Calculated properties

NiCo [P4/mmm, tetragonal], periodic 3/3 multilayer by TM -> magnetic moment 1.2 μB/atom [experiment: NiCo (Fm-3m): saturation moment per atom 1.2 μB (extrapolated to 0 K and infinite field, magnetic induction)]
cubic perovskite AlLaO3 by rSCAN -> formation energy -3.7 eV/atom [experiment: La2Al2O6 (R-3c): formation enthalpy -3588 kJ/mol, or -3.7185 eV/atom (298 K)]
Ni4Ti [R-3m, rhombohedral] by HISS -> density of states within about 0.4 eV of the Fermi level 0.471 states/eV per atom, spin polarisation near the Fermi level -19.13 %, largest spin moment on one atom 1.094 μB
Ir2Ru4Zr3Hf3 [P4/mmm, tetragonal], periodic 1/1 multilayer by HSE06 hybrid DFT -> density of states within about 0.4 eV of the Fermi level 0.392 states/eV per atom
Mg4SSe3 [I-42m, tetragonal] by GLLB-SC -> electron effective mass 0.26 m_e
Ir2Ti [C2/m, monoclinic] by HSE06 hybrid DFT -> calculated band gap 0.0 eV
RhNiY2 [Pmmn, orthorhombic], periodic 2/2 multilayer by r2SCAN meta-GGA -> volume 22 Å³/atom
PbSnO2 [Pmn21, orthorhombic], periodic 2/2 multilayer by r2SCAN+rVV10 -> density 7.912 g/cm³, mean distance to the nearest neighbour 2.166 Å, lattice constant a 3.424 Å, lattice constant b 11.93 Å, lattice constant c 3.677 Å, mean distance from Sn to its 3 nearest neighbours 2.160 Å
NbAs [I41md] by HSE06 hybrid DFT -> elastic constant C44 89.89 GPa, Poisson's ratio (Hill average) 0.272, longitudinal speed of sound in a polycrystal 6.224 km/s, transverse speed of sound in a polycrystal 3.484 km/s, elastic Debye temperature 446.9 K [experiment: Debye temperature 450 K (Weyl semimetal phase, single crystal, calorimetric, thermal relaxation calorimetry)]
InLu3C [Pm-3m, cubic] by MACE-MPA-0 (machine-learned potential) -> formation energy -0.6 eV/atom
Cr [Im-3m] by PBEsol+DMFT -> largest lasting moment of a d shell in the paramagnet 0.134 μB, largest instantaneous moment of a d shell 1.930 μB, mass enhancement of the quasiparticles 1.239
LuGdO3 [P3m1, trigonal], periodic 1/1 multilayer by MACE-MPA-0 (machine-learned potential) -> shear modulus (Hill average) 36.68 GPa, Young's modulus (Hill average) 101.9 GPa, highest zone-centre vibration of the computed cell 491.3 cm⁻¹, Poisson's ratio (Hill average) 0.388, longitudinal speed of sound in a polycrystal 4.643 km/s, transverse speed of sound in a polycrystal 1.984 km/s
CoFeMn10 [Cmmm, orthorhombic], periodic 1/1 multilayer by DFT (PBEsol) (remark: doubtful) -> density 8.699 g/cm³, mean distance to the nearest neighbour 2.434 Å, lattice constant a 3.480 Å, lattice constant b 10.61 Å, lattice constant c 6.866 Å, mean distance from Co to its 12 nearest neighbours 2.444 Å
Nb6GeSb [Pm-3, cubic], periodic 1/1 multilayer by r2SCAN meta-GGA -> density of states within about 0.4 eV of the Fermi level 0.952 states/eV per atom
ScRbSeS [Pm, monoclinic], periodic 1/1 multilayer by HSE06 hybrid DFT -> volume 26 Å³/atom
Ni2MnFe [P4/mmm], 1 + 1 superlattice by MEAM (force field) (remark: not the ground state) -> shear modulus (Hill average) 66.40 GPa, Young's modulus (Hill average) 176.2 GPa, elastic constant C11 227.3 GPa, elastic constant C12 138.0 GPa, elastic constant C13 136.2 GPa, elastic constant C33 247.1 GPa
Ni3GeTe2, nanosheet, 2L, parallel orientation, Te eclipsing Te by DFT-LDA -> work function 4.5 eV
Ti2LiNaS4 [P21/m, monoclinic], periodic 2/2 multilayer by DFT (PBEsol) -> density of states within about 0.4 eV of the Fermi level 0.445 states/eV per atom
MnCsBr3 [P63/mmc, hexagonal] by PET-OMat-S (machine-learned potential) (remark: not the ground state) -> formation energy -1.4 eV/atom
HfTiS4 [P-3m1], 4 + 4 superlattice by rVV10 -> volume 21 Å³/atom
PtV4 [R-3m, rhombohedral] by r2SCAN meta-GGA -> volume 14 Å³/atom
Cu2PtAg [P2/c, monoclinic], periodic 2/2 multilayer by r2SCAN meta-GGA -> mean distance from Pt to its 12 nearest neighbours 2.706 Å, mean distance from Ag to its 12 nearest neighbours 2.728 Å
SnAsSe3, nanosheet by r2SCAN+D3(BJ) -> calculated band gap 0.0 eV
MgCaSrH6 [P-3m1, trigonal], periodic 2/2 multilayer by LMBJ -> electron effective mass 0.63 m_e
Li2Lu2Pd2SiGe [P3m1], 3 + 3 superlattice by HSE06 hybrid DFT -> formation energy -0.8 eV/atom
ZnRu4V2Si [P4/mmm, tetragonal], periodic 1/1 multilayer by TM (remark: doubtful: it includes the strain energy of another functional's geometry) -> formation energy -0.5 eV/atom
AuAg [R-3m] by r2SCAN meta-GGA -> volume 17 Å³/atom
SnMg2SiN4 [Cm, monoclinic], periodic 1/1 multilayer by PET-OMAD-S+D3(BJ) (machine-learned potential) -> formation energy -0.8 eV/atom
Rh3Fe [P63/mmc] by r2SCAN meta-GGA (remark: doubtful) -> volume 14 Å³/atom
InAgS2 [R-3m, rhombohedral] by r2SCAN meta-GGA -> formation energy -0.6 eV/atom
γ′-AlCu3 by HSE06 hybrid DFT -> calculated band gap 0.0 eV
Ti2CdAu [P21/m], 4 + 4 superlattice by DFT (PBEsol) -> formation energy -0.2 eV/atom